vdW-DF-C09 gives MoTaS₂Se₂ (P3m1) (external pressure of 1.5 GPa) a near-Fermi-level density of states (DOS, window half-width ≈ 0.2 eV) of 0.442 states/eV per atom.

DFT-PBEsol predicts that Pd₂CaGe₂ (I4/mmm) has a mean atomic volume of 18.4 Å³ per atom.

DFT (LDA) gives ordered Ge₁.₅Si₁.₅N₄ (P-6) (remark: doubtful: it includes the strain energy of another functional's geometry) a ΔH_f of -0.90 eV per atom.

DFT-PBEsol gives ordered Hf₀.₅Ti₀.₅O₂ (Pc) (-1.5% [001] uniaxial strain) a mean atomic volume of 10.5 Å³ per atom.

DFT (LDA) gives ordered CdS₀.₂Se₀.₄Te₀.₄ (Imm2) (remark: doubtful) a near-Fermi-level density of states (DOS, window half-width ≈ 0.2 eV) of 0.224 states/eV per atom.

PET-OMat-S (machine-learned potential) predicts that VTaC2 (R-3m) (+2.25% uniaxial strain along [0001]) has an E_strained − E_unstrained of 6.215 meV atom⁻¹ and a uniaxial stress (+ tensile, − compressive) of 8.639 GPa.

MS2 gives MoCrMg₂O₈ (I-4m2) (remark: doubtful) a calculated minimum direct band gap of 2.687 eV.

HSE06@PBE predicts that SrC₂N₂S₂ (C2/c) ((001) biaxial strain, ε = -3%) has a calculated energy gap of 4.97 eV.

PET-OMAD-S (machine-learned potential) gives Sn₅Si₇ (P3m1) ((10-10) biaxial strain, ε = -0.8%) an E_strained − E_unstrained of 1.074 meV atom⁻¹ and a ⟨σ_∥⟩ (tension positive) of -0.859 GPa.

DFT (LDA) gives ordered Ge₀.₅Sn₀.₅C (P-6m2) a calculated energy gap of 1.29 eV.

Experiment gives unstrained Y2GeO5 (C2/c) a volume of 14.09 Å³/atom (300 K, diffraction). DFT-PBEsol gives Y₂GeO₅ (yttrium oxyorthogermanate) (C2/c) ((100) biaxial strain, ε = -1.2%) a mean atomic volume of 13.7 Å³ per atom.

DFT (r2SCAN) predicts that AlBNP (P-6m2) (-1.6% biaxial strain in the (0001) plane) has a calculated minimum direct band gap of 1.166 eV.

MACE-MPA-0 (machine-learned potential) predicts that ordered Sn₀.₇₅Si₀.₂₅O₂ (R-3) has a mean atomic volume of 10.4 Å³ per atom.

DFT-PBEsol predicts that a nanosheet of FeCl₂ (ferrous chloride) has a net spin moment of 1.33 Bohr magnetons per atom.

In experiments on FeV (Pm-3m), the volume is 12.32 Å³/atom (diffraction). DFT-PBE gives FeV (Pm-3m) a mean atomic volume of 12.0 Å³ per atom.

DFT (r2SCAN) gives ordered Ca₀.₅Ba₀.₅Hf₀.₅Zr₀.₅O₃ (Pm) (+1% [100] uniaxial strain) a largest O–ligand distance in the first coordination shell of 2.248 Å and a ⟨ε_⊥⟩ of -0.218 %.

DFT-PBE predicts that InGa2Sb3 (P3m1) has a mass density of 5.329 g/cm³, an average nearest-neighbour interatomic distance of 2.719 Å, a unit cell dimension a of 4.495 Å, a lattice parameter c of 11.03 Å and an average of the 4 shortest interatomic distances from the Sb site of 2.756 Å.

DFT-PBEsol predicts that chalcopyrite CdGeAs2 (I-42d) has a mean atomic volume of 25.1 Å³ per atom.

PBE+D3(BJ) gives ordered CrS₀.₅Se₀.₅ (P4mm) a net spin moment of 0.17 Bohr magnetons per atom.

DFT-PBE predicts that ordered In₀.₅Al₀.₅N (Pmn2₁) (external pressure of 1.5 GPa) (remark: without LO-TO splitting) has a highest optical phonon frequency at Γ of 713 cm-1.

DFT (LDA) gives MoSiC2 (P63mc) (-1% biaxial strain in the (0001) plane) a near-Fermi-level density of states (DOS, window half-width ≈ 0.2 eV) of 0.379 states/eV per atom.

r²SCAN+rVV10 predicts that PbSi₃C₃Sn (P3m1) (+1.5% [11-20] uniaxial strain) (remark: doubtful: the cells may differ in a second way, such as a distortion that only some of them made, so their differences needn't come from the stated change) has a near-Fermi-level density of states (DOS, window half-width ≈ 0.4 eV) of 0.187 states/eV per atom.

LDA (VWN) gives ordered In₀.₅Ga₀.₅Se₀.₅Te₀.₅ (R3m) (remark: doubtful: the gap is so narrow that the bands may be inverted) an effective mass of electrons of 0.05 m0.

Stillinger-Weber (force field) gives ZnTe (F-43m) (+2.4% biaxial strain in the (001) plane, other dimensions held) an E_strained − E_unstrained of 11.60 meV atom⁻¹ and a ⟨σ_∥⟩ (tension positive) of 2.686 GPa.

DFT (r2SCAN) gives HgCd₂Te₃ (P3m1) a mean atomic volume of 35.4 Å³ per atom.

In experiments on LiC (Immm), the volume is 11.99 Å³/atom (diffraction). DFT (LDA) predicts that LiC (Immm) has a mean atomic volume of 11.0 Å³ per atom.

PET-OMat-S (machine-learned potential) gives Al₆Cu₂Ni (P-3m1) a stiffness matrix element C44 of 38.69 GPa, a polycrystalline Poisson's ratio ν (Hill average) of 0.320, a speed of sound (longitudinal, polycrystalline) of 6.058 km/s, an isotropic aggregate V_S of 3.120 km/s and a Debye temperature (elastic) of 414.7 K.

Experiment gives AlN (F-43m) a highest zone-centre phonon of 646 cm⁻¹ (film, infrared spectroscopic ellipsometry). DFT-PBE gives AlN (Fm-3m) (remark: without LO-TO splitting) a highest optical phonon frequency at Γ of 437 cm-1.

DFT-PBEsol gives ordered Ga₁.₅Al₀.₅O₃ (Cm) (+3.6% [100] uniaxial strain, lateral dimensions fixed) an E_strained − E_unstrained of 8.867 meV atom⁻¹ and a uniaxial stress (+ tensile, − compressive) of 7.987 GPa.

PET-OMat-S (machine-learned potential) predicts that Zr2Rh (I4/mcm) (-2.25% biaxial strain in the (001) plane, other dimensions held) has an E_strained − E_unstrained of 16.50 meV atom⁻¹ and a ⟨σ_∥⟩ (tension positive) of -6.258 GPa.

DFT-PBE gives WTi (Cmmm) ((001) biaxial strain, ε = -3%) a near-Fermi-level density of states (DOS, window half-width ≈ 0.2 eV) of 1.459 states/eV per atom, a mean Fermi velocity ⟨v_F⟩ of 3.919 10⁵ m/s, an E_strained − E_unstrained of 30.77 meV atom⁻¹ and a ⟨σ_∥⟩ (tension positive) of -10.63 GPa.

r²SCAN0 predicts that AlGa₂As₃ (P-4m2) ((110) biaxial strain, ε = +3%) has a calculated energy gap of 2.16 eV.